orthorhombic GaCrF5 (Immm) by HSE06 → maximum absolute site-projected moment within Cr spheres 3.12 μB
triclinic FeVMoO7 (P-1) by HSE06 → maximum absolute site-projected moment within Fe spheres 4.05 μB [measured: ordered moment = 4 μB (for Fe, at 4 K, by neutron diffraction)]
rhombohedral Ca3Fe2(SeO3)6 (R-3c) by HSE06 → maximum absolute site-projected moment within Fe spheres 4.09 μB
NaFe2Mo2O8(OH)·H2O (Cm) by HSE06 → maximum absolute site-projected moment within Fe spheres 3.45 μB
tetragonal YMg30CrO32 (P4/mmm) by HSE06 → maximum absolute site-projected moment within Cr spheres 3.84 μB
kaliochalcite (KCu2H3S2O10) by HSE06 → maximum absolute site-projected moment within Cu spheres 0.79 μB
CsZnVP6O18 (P1) by HSE06 → maximum absolute site-projected moment within V spheres 1.57 μB
trigonal Rb3PbMn2Br9 (P-3m1) by HSE06 → maximum absolute site-projected moment within Mn spheres 4.51 μB
HgNi2F6 (P-31m) by HSE06 → maximum absolute site-projected moment within Ni spheres 1.76 μB
Tl3Cu2HgF9 (P-3m1) by HSE06 → maximum absolute site-projected moment within Cu spheres 0.85 μB
orthorhombic SrLaMnO4 (Cmcm) by HSE06 → maximum absolute site-projected moment within Mn spheres 3.29 μB [measured: SrLaMnO4 (alloy, I4/mmm): ordered moment = 3.3 μB (for Mn, powder neutron diffraction)]
monoclinic K2Fe(CO3)2 (C2/m) by HSE06 → maximum absolute site-projected moment within Fe spheres 3.50 μB
CaCoTeO6 (Cc) by HSE06 → maximum absolute site-projected moment within Co spheres 0.93 μB
orthorhombic CoRuIr2O8 (Cmmm) by HSE06 → maximum absolute site-projected moment within Co spheres 2.44 μB, maximum absolute site-projected moment within Ru spheres 1.07 μB, maximum absolute site-projected moment within Ir spheres 0.72 μB
hexagonal ScI2 (P63mc) by HSE06 → maximum absolute site-projected moment within Sc spheres 0.68 μB
CdCrO3 (P-1) by HSE06 → maximum absolute site-projected moment within Cr spheres 1.70 μB